First-principles data

At the r2SCAN+rVV10 level, cesium aluminum bromide (CsAlBr<sub>4</sub>) in Pnma shows an average volume per atom of 36 Å³ per atom. In experiments on CsAlBr4 (Pnma), the volume is 38.05 Å³/atom (293 K, diffraction).
According to DFT (PBEsol), lithium iron nitride (Li<sub>3</sub>FeN<sub>2</sub>) in Ibam has an average volume per atom of 9 Å³ per atom.
According to r2SCAN+U, CsO2 in Fmmm has an average volume per atom of 24 Å³ per atom. When CsO2 (I4/mmm) is measured, the volume is 24.55 Å³/atom (diffraction).
At the DFT (r2SCAN) level, lithium calcium magnesium fluoride (Li<sub>2</sub>CaMgF<sub>6</sub>) in P2<sub>1</sub> shows an average volume per atom of 11 Å³ per atom.
According to DFT (r2SCAN), NaFe(CN)3 in R3c (no spin) has an average volume per atom of 14 Å³ per atom.
According to DFT (r2SCAN), AgSrTeF in P4/nmm has an average volume per atom of 23 Å³ per atom.
According to r2SCAN+U, cesium tungsten chloride (Cs<sub>3</sub>W<sub>2</sub>Cl<sub>9</sub>) in R3m has an average volume per atom of 31 Å³ per atom. Experimentally, Cs3W2Cl9 (P63/mmc) has a volume of 28.83 Å³/atom (diffraction).
At the r2SCAN+U level, nickel rhodium oxide (NiRh<sub>2</sub>O<sub>6</sub>) in P4<sub>2</sub>/mnm shows an average volume per atom of 10 Å³ per atom.
At the DFT (PBE) level, Ni<sub>2</sub>La<sub>3</sub>B<sub>2</sub>N<sub>3</sub> in I4/mmm shows an average volume per atom of 14 Å³ per atom. Measurements on it find a volume of 14.38 Å³/atom (diffraction).
At the DFT (r2SCAN) level, ordered W<sub>0.5</sub>Mo<sub>0.5</sub>B<sub>2</sub> in P-6m2 shows an average volume per atom of 9 Å³ per atom.
At the DFT (PBE) level, rubidium lithium aluminum antimonide (Rb<sub>2</sub>LiAlSb<sub>2</sub>) in P-4m2 shows an average volume per atom of 32 Å³ per atom.
According to DFT (r2SCAN), TlCu2VS4 in P-42m has an average volume per atom of 27 Å³ per atom.
According to r2SCAN+rVV10, cesium vanadium fluoride (CsVF<sub>6</sub>) in R-3 has an average volume per atom of 16 Å³ per atom.
According to DFT (r2SCAN), iridium indium gallium sulfide (Ir<sub>3</sub>InGaS<sub>2</sub>) in R-3m has an average volume per atom of 17 Å³ per atom.
According to DFT (r2SCAN), lanthanum iridium hydride (LaIrH<sub>6</sub>) in R-3m has an average volume per atom of 9 Å³ per atom.
According to r2SCAN+U, LiCo3Ge2O8 in R-3m has an average volume per atom of 10 Å³ per atom.
At the DFT (r2SCAN) level, ZrCo3B2 in P6/mmm (no spin) shows an average volume per atom of 10 Å³ per atom. In the lab, ZrCo3B2 (P6/mmm) shows a volume of 10.39 Å³/atom (diffraction).
At the DFT (r2SCAN) level, Ga<sub>2</sub>Ba<sub>3</sub>O<sub>5</sub>Cl<sub>2</sub> in I4/mmm shows an average volume per atom of 17 Å³ per atom.
At the r2SCAN+rVV10 level, scandium chromium fluoride (ScCrF<sub>5</sub>) in C2/c shows an average volume per atom of 14 Å³ per atom.
According to hybrid DFT (HSE06), Li2Hf4O9 in C2/m has an average volume per atom of 11 Å³ per atom.
According to DFT (r2SCAN), BaPd4PtAs3 in Cmcm has an average volume per atom of 19 Å³ per atom.
According to DFT (r2SCAN), LuRh3Pb2 in P-3m1 has an average volume per atom of 18 Å³ per atom.
According to DFT (PBE), lead fluoride (PbF<sub>4</sub>) in P-1 has an average volume per atom of 25 Å³ per atom. When PbF4 (I4/mmm) is measured, the volume is 14.48 Å³/atom (diffraction).
At the DFT (r2SCAN) level, BaGa2Te4 in Cccm shows an average volume per atom of 36 Å³ per atom.
According to r2SCAN+rVV10, potassium barium telluride (K<sub>4</sub>Ba<sub>7</sub>Te<sub>8</sub>) in C2/m has an average volume per atom of 50 Å³ per atom.
According to r2SCAN+D4, H<sub>6</sub>OSiF<sub>2</sub> in P1 has an average volume per atom of 10 Å³ per atom.
According to DFT (r2SCAN), RuScMg2O6 in P-1 has an average volume per atom of 11 Å³ per atom.
At the DFT (r2SCAN) level, OsO2 in C2/m shows an average volume per atom of 11 Å³ per atom. As measured, OsO2 (P42/mnm) has a volume of 10.75 Å³/atom (diffraction).
According to r2SCAN+rVV10, CsTcCl5 in C2/m has an average volume per atom of 27 Å³ per atom.
At the DFT (r2SCAN) level, intermetallic Y<sub>3</sub>FePd<sub>2</sub>Al<sub>3</sub> in P-62m shows an average volume per atom of 20 Å³ per atom.
According to r2SCAN+U, cesium gallium oxide (CsGaO<sub>2</sub>) in Fmm2 has an average volume per atom of 22 Å³ per atom.
At the DFT (r2SCAN) level, Na<sub>2</sub>S<sub>2</sub>O<sub>7</sub> in C2 shows an average volume per atom of 18 Å³ per atom. In the lab, Na2S2O7 (P-1) shows a volume of 12.47 Å³/atom (diffraction).